* rhombohedral GeMg₂O₆Ti (space group R3): rigid-ion Morse (force field) cell volume per atom 10.2 Å³ per atom
* orthorhombic GeNiPd (space group Pmn2₁): PBEsol cell volume per atom 13.1 Å³ per atom
* AuSb2 (space group Pa-3): PBEsol cell volume per atom 24.8 Å³ per atom; vs observed: volume 24.60 Å³/atom (diffraction)
* rhombohedral scandium(III) oxide (Sc₂O₃) (space group R3̄): MACE-MPA-0 (machine-learned potential) cell volume per atom 12.6 Å³ per atom; vs observed: Sc2O3 (Ia-3): volume 11.96 Å³/atom (diffraction)
* monoclinic Co₈GeSi₂V (space group Pm): PBEsol cell volume per atom 10.6 Å³ per atom
* triclinic GeSi₂₂Sn (space group P1): RPBE cell volume per atom 21.5 Å³ per atom
* Ta4Nb2CN5 (space group Pm): PET-OMat-S (machine-learned potential) cell volume per atom 11.7 Å³ per atom
* cubic AgSe (space group F4̄3m): PET-MAD-S 1.6 (machine-learned potential) cell volume per atom 25.7 Å³ per atom
* orthorhombic HfSi₄Zr (space group Amm2): PET-OMAD-S (machine-learned potential) cell volume per atom 16.1 Å³ per atom
* natrite (soda ash): r²SCAN cell volume per atom 11.2 Å³ per atom; vs observed: volume 11.52 Å³/atom (diffraction)
* monoclinic AlAs₃GaIn (space group Cc): PBEsol cell volume per atom 24.4 Å³ per atom
* Cu6Zn (space group R-3m): PBEsol cell volume per atom 11.6 Å³ per atom
* In (space group Fm-3m): PET-MAD-S 1.6 (machine-learned potential) cell volume per atom 26.0 Å³ per atom; vs observed: In (I4/mmm): volume 26.14 Å³/atom (diffraction)
* monoclinic GaSb₃Se₄Te₂ (space group Cm): r2SCAN+D3(BJ) cell volume per atom 28.0 Å³ per atom
* c-boron nitride: r²SCAN cell volume per atom 5.9 Å³ per atom; vs observed: volume 5.91 Å³/atom (diffraction)
* monoclinic Hf₂Si₈TiV (space group Cm): PBEsol cell volume per atom 14.7 Å³ per atom